First-principles data

Crystal & Space group & Case & Theory & Remark & Result & lab value \\
\hline
Al$_{20}$Ti$_{2}$La & Fd$\bar{3}$m, #227 & - & PBE & - & v$_{L}$ 7.18 km s⁻¹; transverse sound velocity v$_{t}$ 4.35 km s⁻¹; Debye temp. 551 K & - \\
ThSi2-type BaGe2 & I41/amd & - & r2SCAN & - & volume 28 Å³ per atom & volume 27.76 Å³/atom (diffraction) \\
cubic SnNb$_{3}$ & - & - & revPBE+D3 & - & bulk modulus B$_{0}$ 183 GPa & bulk modulus 154 GPa (300 K) \\
InSb$_{2}$Se$_{4}$Br & C2/m, #12 & on the r2SCAN+rVV10 structure & G0W0 from HSE06 & - & theoretical E$_{g}$ (direct) 1.93 eV & band gap 1.35 eV (UV-vis diffuse reflectance) \\
CsAg5Te3 & P42/mnm & - & r2SCAN-L & - & volume 28 Å³ per atom & volume 27.51 Å³/atom (diffraction) \\
MnNa$_{2}$Ge$_{2}$Se$_{6}$ & I4/mcm, #140 & - & LAK & - & E$_{form}$ -0.7 eV atom⁻¹ & - \\
orthorhombic IrSi & - & on the r2SCAN structure & RPA & - & energy required to separate the solid into free neutral atoms 6.50 eV atom⁻¹ & - \\
barite-type KClO$_{4}$ & - & - & HSE06 & of the electrons alone, at long wavelengths & RI 1.44; birefringence Δn 0.00291 & refractive index 1.4724 (at 589 nm, tabulated value at the sodium D line) \\